{"compound": "Tl3U2TiSe6", "space_group": "C2/m, monoclinic", "method": "r2SCAN+rVV10", "local magnetic moment on U [μ_B]": 2.46, "local magnetic moment on Ti [μ_B]": 1.22}
{"compound": "RhPt2", "space_group": "I4/mmm, tetragonal", "method": "DFT (r2SCAN)", "local magnetic moment on Rh [μ_B]": 1.17, "local magnetic moment on Pt [μ_B]": 0.45}
{"compound": "CaCo2Mn4O12", "space_group": "C2, monoclinic", "method": "r2SCAN+U+rVV10", "local magnetic moment on Co [μ_B]": 0.05}
{"compound": "Np2CmO6", "space_group": "P-3m1, trigonal", "method": "DFT (r2SCAN)", "local magnetic moment on Np [μ_B]": 2.24, "magnetic moment per Cm site [μ_B]": 6.43}
{"compound": "CsCuUS3", "space_group": "Cmcm, orthorhombic", "method": "r2SCAN+rVV10", "local magnetic moment on Cu [μ_B]": -0.04, "local magnetic moment on U [μ_B]": 1.92}
{"compound": "LaCo3Ni2", "space_group": "P6/mmm, hexagonal", "method": "DFT (r2SCAN)", "local magnetic moment on La [μ_B]": -0.18, "local magnetic moment on Co [μ_B]": 1.80, "local magnetic moment on Ni [μ_B]": 0.34}
{"compound": "Cu2PuCl8", "space_group": "P-1", "method": "r2SCAN+U+rVV10", "local magnetic moment on Cu [μ_B]": -0.57, "local magnetic moment on Pu [μ_B]": 3.80}
{"compound": "CoRhPt", "space_group": "I4mm, tetragonal", "method": "DFT (r2SCAN)", "local magnetic moment on Co [μ_B]": 2.29, "local magnetic moment on Rh [μ_B]": 0.94, "local magnetic moment on Pt [μ_B]": 0.38}
{"compound": "LiMnPuO6", "space_group": "P-31c, trigonal", "method": "r2SCAN+U", "local magnetic moment on Mn [μ_B]": 2.55, "local magnetic moment on Pu [μ_B]": 1.40, "local magnetic moment on O [μ_B]": -0.09}
{"compound": "V(SeO3)2", "space_group": "P21/c, monoclinic", "method": "r2SCAN+U", "local magnetic moment on V [μ_B]": 0.81}
{"compound": "SrPaF6", "space_group": "Fm-3m", "method": "DFT (r2SCAN)", "local magnetic moment on Pa [μ_B]": 0.80}
{"compound": "KAg2PuCl6", "space_group": "R-3, rhombohedral", "method": "r2SCAN+U", "local magnetic moment on Pu [μ_B]": 4.73}
{"compound": "CoPd", "space_group": "Cmmm, orthorhombic", "method": "DFT (r2SCAN)", "local magnetic moment on Co [μ_B]": 2.18, "local magnetic moment on Pd [μ_B]": 0.34, "experiment": "Co0.5Pd0.5 (alloy, Fm-3m): ordered moment 1.97 μB (for Co, magnetic diffuse neutron scattering); CoPd (alloy, Fm-3m): ordered moment 0.35 μB (for Pd, neutron diffuse scattering)"}
{"compound": "V2MoIr", "space_group": "P4/mmm", "method": "DFT (r2SCAN)", "local magnetic moment on V [μ_B]": 0.56, "local magnetic moment on Mo [μ_B]": -0.34}
{"compound": "Rb2U2ZrS6", "space_group": "C2/m, monoclinic", "method": "r2SCAN+rVV10", "local magnetic moment on U [μ_B]": 2.39, "local magnetic moment on Zr [μ_B]": 0.25}
{"compound": "MgCrV(PO4)2F2", "space_group": "P1", "method": "r2SCAN+U", "local magnetic moment on Cr [μ_B]": 2.38, "local magnetic moment on V [μ_B]": 1.49}
{"compound": "CaLa4Ru2", "space_group": "P21/m, monoclinic", "method": "DFT (r2SCAN)", "local magnetic moment on Ca [μ_B]": 0.03}
{"compound": "Tl3CrSn2Se6", "space_group": "C2/m", "method": "r2SCAN+rVV10", "local magnetic moment on Cr [μ_B]": 2.77, "local magnetic moment on Sn [μ_B]": -0.06}
{"compound": "La2ZnIn", "space_group": "Fm-3m, cubic", "method": "DFT (r2SCAN)", "local magnetic moment on La [μ_B]": 0.15, "local magnetic moment on Zn [μ_B]": 0.08, "local magnetic moment on In [μ_B]": -0.05}
{"compound": "VNi2Ir2", "space_group": "C2/m, monoclinic", "method": "DFT (r2SCAN)", "local magnetic moment on V [μ_B]": -0.08, "local magnetic moment on Ni [μ_B]": 0.29, "local magnetic moment on Ir [μ_B]": 0.11}
{"compound": "Sr5Pd2Ge", "space_group": "I4/mcm", "method": "DFT (r2SCAN)", "local magnetic moment on Ge [μ_B]": 0.03}
{"compound": "NiPd3Ga", "space_group": "C2/m, monoclinic", "method": "DFT (r2SCAN)", "local magnetic moment on Ni [μ_B]": 1.00}
{"compound": "SnNbCl6", "space_group": "C2/m, monoclinic", "method": "r2SCAN+rVV10", "local magnetic moment on Nb [μ_B]": 0.64}
{"compound": "EuBr3·6H2O", "space_group": "P2/c, monoclinic", "method": "r2SCAN+rVV10", "local magnetic moment on Eu [μ_B]": 6.02}